{"formula": "monoclinic SrHOBr", "sg": "#12", "xc": "DD-RSH-CAM", "theoretical largest spacing between adjacent energy levels near the Fermi level [eV]": 7.751, "theoretical energy of the lowest unoccupied state relative to the highest occupied state [eV]": 7.751}
{"formula": "ZrWMoS6", "case": "neutral S vacancy (next to 2 Mo and 1 W) in a sheet, 27-atom cell", "xc": "mBEEF", "theoretical largest spacing between adjacent energy levels near the Fermi level [eV]": 0.252, "theoretical energy of the lowest unoccupied state relative to the highest occupied state [eV]": 0.201}
{"formula": "MgZn2O3", "sg": "Amm2", "case": "Al substituting for Zn (site 3 of 4), 1 in 8", "xc": "rVV10", "theoretical largest spacing between adjacent energy levels near the Fermi level [eV]": 1.025, "theoretical energy of the lowest unoccupied state relative to the highest occupied state [eV]": 0.000, "experiment": "MgZn2O3 (alloy, P63mc): band gap 3.99 eV (film, optical transmission)"}
{"formula": "tetragonal In5GaP4As2", "sg": "#115", "case": "substitutional Mg impurity at the In site (MgIn) (next to 2 As and 2 P), 1 of 10 replaced", "xc": "rMS-RPBEl", "theoretical largest spacing between adjacent energy levels near the Fermi level [eV]": 0.677, "theoretical energy of the lowest unoccupied state relative to the highest occupied state [eV]": 0.000}
{"formula": "SiSn", "sg": "I-4", "case": "Pb substituting for Si (next to 4 Si), 1 in 15", "xc": "LMBJ", "theoretical largest spacing between adjacent energy levels near the Fermi level [eV]": 0.791, "theoretical energy of the lowest unoccupied state relative to the highest occupied state [eV]": 0.791}
{"formula": "rhombohedral Rb2FeSe2O6", "sg": "#166", "case": "substitutional Cu impurity at the Fe site (CuFe), 1 of 4 replaced", "xc": "HSE06 hybrid DFT", "theoretical largest spacing between adjacent energy levels near the Fermi level [eV]": 2.090, "theoretical energy of the lowest unoccupied state relative to the highest occupied state [eV]": 1.836, "net spin magnetisation per cell [Bohr magnetons]": 13, "maximum spin magnetic moment on a single atom [Bohr magnetons]": 3.656}
{"formula": "rhombohedral SrAg6F8", "sg": "#148", "case": "substitutional Cl impurity at the F site (ClF) (7-fold site), 1 of 24 replaced", "xc": "GW (G0W0 from HSE06)", "theoretical largest spacing between adjacent energy levels near the Fermi level [eV]": 3.348, "theoretical energy of the lowest unoccupied state relative to the highest occupied state [eV]": 3.348}
{"formula": "orthorhombic Cd2Zn2S3Se", "sg": "#38", "case": "substitutional In impurity at the Zn site (InZn), 1 of 8 replaced", "xc": "HSE06 hybrid DFT", "theoretical largest spacing between adjacent energy levels near the Fermi level [eV]": 1.712, "theoretical energy of the lowest unoccupied state relative to the highest occupied state [eV]": 0.000}
{"formula": "orthorhombic AlNbO4", "sg": "#18", "xc": "GW (G0W0 from r²SCAN)", "theoretical largest spacing between adjacent energy levels near the Fermi level [eV]": 3.970, "theoretical energy of the lowest unoccupied state relative to the highest occupied state [eV]": 3.970}
{"formula": "monoclinic Cs2Hg3I8", "sg": "#8", "xc": "DFT (PBEsol)", "theoretical largest spacing between adjacent energy levels near the Fermi level [eV]": 1.646, "theoretical energy of the lowest unoccupied state relative to the highest occupied state [eV]": 1.646}
{"formula": "MgZn7O8", "sg": "R3m", "case": "Ni substituting for Zn (site 4 of 7), 1 in 21", "xc": "r2SCAN meta-GGA", "theoretical largest spacing between adjacent energy levels near the Fermi level [eV]": 0.278, "theoretical energy of the lowest unoccupied state relative to the highest occupied state [eV]": 0.278}
{"formula": "H3Sn2PCO3Cl2", "sg": "P-1", "case": "N substituting for C, 1 in 4", "xc": "SCAN+rVV10", "theoretical largest spacing between adjacent energy levels near the Fermi level [eV]": 2.560, "theoretical energy of the lowest unoccupied state relative to the highest occupied state [eV]": 0.000}
{"formula": "MgVI4", "sg": "R-3m", "case": "Sr substituting for Mg, 1 in 4", "xc": "DFT-LDA", "theoretical largest spacing between adjacent energy levels near the Fermi level [eV]": 0.836, "theoretical energy of the lowest unoccupied state relative to the highest occupied state [eV]": 0.836}
{"formula": "hexagonal ordered W0.5Mo0.5Se2", "sg": "#187", "xc": "DD-r²SCANH", "theoretical largest spacing between adjacent energy levels near the Fermi level [eV]": 1.407, "theoretical energy of the lowest unoccupied state relative to the highest occupied state [eV]": 1.407, "experiment": "W0.5Mo0.5Se2 (monolayer, P63/mmc): optical gap 1.57 eV (monolayer, 300 K, photoluminescence)"}
{"formula": "rhombohedral ordered MgSe0.25Te0.75", "sg": "#160", "case": "substitutional As impurity at the Se site (AsSe), 1 of 4 replaced", "xc": "r2SCAN meta-GGA", "theoretical largest spacing between adjacent energy levels near the Fermi level [eV]": 2.062, "theoretical energy of the lowest unoccupied state relative to the highest occupied state [eV]": 0.378}
{"formula": "Hf4SnS3Se7", "sg": "P3m1", "xc": "DD-RSH-CAM", "theoretical largest spacing between adjacent energy levels near the Fermi level [eV]": 1.074, "theoretical energy of the lowest unoccupied state relative to the highest occupied state [eV]": 1.074}
{"formula": "tetragonal ZrO2", "sg": "#137", "case": "substitutional Rh impurity at the Zr site (RhZr), 1 of 16 replaced", "xc": "r²SCAN+rVV10", "remark": "doubtful", "theoretical largest spacing between adjacent energy levels near the Fermi level [eV]": 1.262, "experiment": "undoped ZrO2 (tetragonal, P42/nmc): band gap 5.8 eV"}
{"formula": "orthorhombic Al4CO4", "sg": "#36", "case": "substitutional Li impurity at the Al site (LiAl) (site 2 of 3), 1 of 24 replaced", "xc": "HISS", "theoretical largest spacing between adjacent energy levels near the Fermi level [eV]": 3.710, "theoretical energy of the lowest unoccupied state relative to the highest occupied state [eV]": 1.944}
{"formula": "orthorhombic Al2BAs3", "sg": "#44", "xc": "DFT-LDA", "theoretical largest spacing between adjacent energy levels near the Fermi level [eV]": 0.776, "theoretical energy of the lowest unoccupied state relative to the highest occupied state [eV]": 0.776}
{"formula": "orthorhombic Ba2SiS4", "sg": "#40", "case": "substitutional Al impurity at the Si site (AlSi), 1 of 4 replaced", "xc": "HSE06 hybrid DFT", "theoretical largest spacing between adjacent energy levels near the Fermi level [eV]": 4.058}
{"formula": "In5Ga3TeSe7", "sg": "Pm", "case": "As substituting for Se (site 1 of 7), 7.14% As", "xc": "HSE06+D3(BJ)", "theoretical largest spacing between adjacent energy levels near the Fermi level [eV]": 0.786, "theoretical energy of the lowest unoccupied state relative to the highest occupied state [eV]": 0.000}
{"formula": "orthorhombic ordered In0.5Al0.5S", "sg": "#62", "xc": "MS-PBEl", "theoretical largest spacing between adjacent energy levels near the Fermi level [eV]": 1.034, "theoretical energy of the lowest unoccupied state relative to the highest occupied state [eV]": 1.034}
{"formula": "cubic Mg2Ge", "xc": "HSE12s", "theoretical largest spacing between adjacent energy levels near the Fermi level [eV]": 0.444, "theoretical energy of the lowest unoccupied state relative to the highest occupied state [eV]": 0.444, "experiment": "band gap 0.55 eV (polycrystal, thermal gap, extrapolated to 0 K)"}
{"formula": "tetragonal Zr3GeO8", "sg": "#121", "case": "substitutional Pt impurity at the Zr site (PtZr) (4-fold site), 1 of 12 replaced", "xc": "vdW-DF3-opt2", "theoretical largest spacing between adjacent energy levels near the Fermi level [eV]": 2.104, "theoretical energy of the lowest unoccupied state relative to the highest occupied state [eV]": 2.104}
{"formula": "orthorhombic Al6PAs5", "sg": "#21", "case": "substitutional Si impurity at the Al site (SiAl) (next to 3 As and 1 P), 1 of 12 replaced", "xc": "LMBJ", "theoretical largest spacing between adjacent energy levels near the Fermi level [eV]": 1.817, "theoretical energy of the lowest unoccupied state relative to the highest occupied state [eV]": 0.000}
{"formula": "chalcopyrite AgGaSe2", "xc": "DD-r²SCANH", "theoretical largest spacing between adjacent energy levels near the Fermi level [eV]": 1.550, "theoretical energy of the lowest unoccupied state relative to the highest occupied state [eV]": 1.550, "experiment": "band gap 1.8 eV (chalcopyrite, 298 K)"}
{"formula": "orthorhombic AgGaSSe", "sg": "#24", "case": "substitutional Hg impurity at the Ag site (HgAg), 1 of 10 replaced", "xc": "HSE06 hybrid DFT", "theoretical largest spacing between adjacent energy levels near the Fermi level [eV]": 1.461, "theoretical energy of the lowest unoccupied state relative to the highest occupied state [eV]": 0.000, "experiment": "AgGaSSe (alloy, I-42d): band gap 2.33 eV (nanostructure, UV-vis absorption edge extrapolation)"}
{"formula": "tetragonal Ag2Cu2TiS4", "sg": "#121", "case": "substitutional Hf impurity at the Ti site (HfTi), 1 of 4 replaced", "xc": "r²SCANh", "theoretical largest spacing between adjacent energy levels near the Fermi level [eV]": 2.449, "theoretical energy of the lowest unoccupied state relative to the highest occupied state [eV]": 2.449}
{"formula": "CsSbCl6", "sg": "R-3", "case": "neutral Cs vacancy, 32-atom cell", "xc": "rMS-RPBEl", "theoretical largest spacing between adjacent energy levels near the Fermi level [eV]": 2.482, "theoretical energy of the lowest unoccupied state relative to the highest occupied state [eV]": 0.000}
{"formula": "monoclinic Ge2Si", "sg": "#4", "xc": "optB88-vdW", "theoretical largest spacing between adjacent energy levels near the Fermi level [eV]": 0.673, "theoretical energy of the lowest unoccupied state relative to the highest occupied state [eV]": 0.673}
{"formula": "rhombohedral Rb11RaK8Cu4Sb8", "sg": "#160", "xc": "HSE06 hybrid DFT", "theoretical largest spacing between adjacent energy levels near the Fermi level [eV]": 1.399, "theoretical energy of the lowest unoccupied state relative to the highest occupied state [eV]": 0.000}
{"formula": "monoclinic Ba4AsSe2Cl", "sg": "#10", "xc": "HISS", "theoretical largest spacing between adjacent energy levels near the Fermi level [eV]": 1.300, "theoretical energy of the lowest unoccupied state relative to the highest occupied state [eV]": 1.300}